{"formula": "intermetallic CoAl", "sg": "#166", "case": "no spin", "xc": "rSCAN", "density of states within about 0.4 eV of the Fermi energy [states/eV per atom]": 0.949}
{"formula": "tin hafnium ruthenium oxide Sn2HfRuO6", "sg": "#123", "case": "at 8 GPa", "xc": "revPBE", "magnetization M [μB/atom]": 0.10}
{"formula": "PbCdSnTe3", "sg": "Cm", "case": "+3% uniaxial strain along [100]", "xc": "PBE", "strain-induced change in total energy [meV/atom]": 2.280, "uniaxial stress (+ tensile, − compressive) [GPa]": 0.723}
{"formula": "KCoO2", "sg": "Cmme", "case": "+2% biaxial strain in the (001) plane", "xc": "LDA", "electron effective mass [m_0]": 3.05}
{"formula": "CoCrO4", "sg": "Pnma", "xc": "PBEsol", "V/N [Å³ per atom]": 10.3, "experimental value": "CoCrO4 (Cmcm): volume 11.92 Å³/atom (diffraction)"}
{"formula": "W4SSe7", "sg": "#156", "case": "-1% uniaxial strain along [11-20]", "xc": "GFN1-xTB (tight binding)", "hole effective mass (harmonic mean over directions) [m_0]": 0.929, "strain-induced change in total energy [meV/atom]": 1.073, "uniaxial stress (+ tensile, − compressive) [GPa]": -1.885}
{"formula": "VMoN2", "sg": "R-3m", "xc": "LDA", "density of states within about 0.2 eV of the Fermi energy [states/eV per atom]": 0.798, "average Fermi velocity [10⁵ m/s]": 4.163}
{"formula": "BeB12C2", "sg": "#166", "xc": "rSCAN", "density of states within about 0.4 eV of the Fermi energy [states/eV per atom]": 0.188}